Calculated properties

| formula | symmetry | observed | functional | volume [Å³/atom] |
|---|---|---|---|---|
| ilmenite KO3Sb | - | volume 15.11 Å³/atom (diffraction) | DFT (r2SCAN) | 15.4 |
| orthorhombic NaC2H3N4·2H2O | Pnma, No. 62 | volume 9.27 Å³/atom (293 K, diffraction) | r2SCAN+rVV10 | 8.7 |
| orthorhombic Ti2TaSn intermetallic | Cmcm, No. 63 | - | DFT (r2SCAN) | 17.9 |
| rhombohedral cobalt aluminum oxide (CoAl3O6) | R3, No. 146 | - | hybrid DFT (HSE06) | 8.4 |
| monoclinic Y2PdSn intermetallic | P2_1/m, No. 11 | - | r2SCAN+rVV10 | 25.0 |
| BaSr3Si4O12 | C2 | - | DFT (r2SCAN) | 14.1 |
| monoclinic V5Pt intermetallic | C2/m, No. 12 | - | DFT (r2SCAN) | 13.5 |
| monoclinic CGa3N3Si | Pm, No. 6 | - | DFT (r2SCAN) | 11.0 |
| rhombohedral SSb4Te2 | R-3m, No. 166 | - | hybrid DFT (HSE06) | 31.4 |
| trigonal ordered K1.5Na0.5PO3F | P-3m1, No. 164 | volume 15.14 Å³/atom (diffraction) | DFT (r2SCAN) | 14.9 |
| K3Cu3P2 | R-3m | volume 23.53 Å³/atom (diffraction) | r2SCAN+rVV10 | 22.6 |
| TlTmTe2 | R-3m | - | HSEsol | 32.7 |
| orthorhombic Cs2P2Si | Ibam, No. 72 | volume 32.66 Å³/atom (diffraction) | DFT (r2SCAN) | 33.4 |
| trigonal lithium silver chloride (LiAg2Cl3) | P-3m1, No. 164 | - | DFT (r2SCAN) | 19.9 |
| tetragonal HISr | P4/nmm, No. 129 | volume 26.91 Å³/atom (diffraction) | r2SCAN+rVV10 | 25.9 |
| chalcopyrite As2CdSn | I-42d, No. 122 | - | r2SCAN+rVV10 | 28.0 |